Formula & Space group & System & Functional & Remark & Result & lab value \\
\hline
barium zinc fluoride (BaZnF4) & Cmc2_1 & - & r2SCAN+D3 & - & shear modulus of a randomly oriented polycrystal 28.1 GPa; aggregate Young's modulus 73.2 GPa; isotropic transverse contraction ratio 0.304; C11 143 GPa; C12 44.8 GPa; C13 67.9 GPa & - \\
Mn3O4 & I41/amd & - & HSE06+D3 & D3 may have made this false; the highest of several in any direction & νLO(Γ) 732 cm-1 & - \\
2H-aluminium nitride & - & - & hybrid DFT (HSE06) & the highest polar mode's & frequency of the q = 0 transverse optical mode 679 cm-1 & zone-centre TO phonon 673 cm⁻¹ (single crystal, 298 K, E1, Raman spectroscopy) \\
Ag3VO4 & C2/c & - & RPBE & - & length of lattice vector a 11.642 Å; b-axis length 5.399 Å; length of lattice vector c 10.516 Å; interaxial angle β 119.97 degrees & a = 10.188, b = 4.975, c = 10.201 Å (single crystal, 153 K, single-crystal X-ray diffraction, on the paper's own axes) \\
magnesium ferrite (MgFe2O4) & Imma & lattice parameters and atomic positions from r2SCAN+rVV10 & hybrid DFT (HSE06) & on the structure from r²SCAN+rVV10 & high-frequency relative permittivity 4.69 & - \\
AuEr & Pm-3m & - & PBE+D3 & - & volume per atom 22 Å³/atom & volume 21.94 Å³/atom (diffraction) \\
zinc-blende ZnSe & - & - & hybrid DFT (HSE06) & - & length of lattice vector a 5.703 Å & a = 5.667 Å (cubic) \\
Li2ZnSnSe4 & Pc & - & HSEsol & - & ΔHf -0.9 eV per atom & - \\
B1 table salt & - & r2SCAN-optimized structure & GLLB-SC & - & calculated smallest direct gap 9.51 eV & band gap 8.4 eV (rocksalt, 80 K, direct, Γ15(3/2)-Γ1 interband threshold, optical absorption) \\
Fe14Y2B & P4_2/mnm & - & DFT (r2SCAN) & - & net spin moment 1.9 μB per atom & saturation moment per atom 1.74 μB (magnetisation measurement) \\
AlNiY & P-62m & - & DFT (r2SCAN) & - & volume per atom 18 Å³/atom & - \\
In2Ag2GeSe6 & Cc & - & vdW-DF2 & - & calculated Eg 0.2 eV & band gap 1.55 eV (300 K, optical absorption edge) \\
orthorhombic SiP & Cmc21 & - & DFT (r2SCAN) & - & cohesive energy (Ec) 4.21 eV per atom & - \\
β-disodium disulfide & - & - & LAK & - & length of lattice vector a 4.426 Å; length of lattice vector c 10.191 Å & a = 4.494, c = 10.228 Å (β, Li2O2 type, X-ray diffraction) \\
palladium(II) iodate (Pd(IO3)2) & Pbca & lattice parameters and atomic positions from r2SCAN+rVV10 & evGW0 & - & calculated Eg 3.2 eV & - \\
Re3B & Cmcm & - & PBE0 & - & volume per atom 12 Å³/atom & volume 12.21 Å³/atom (diffraction) \\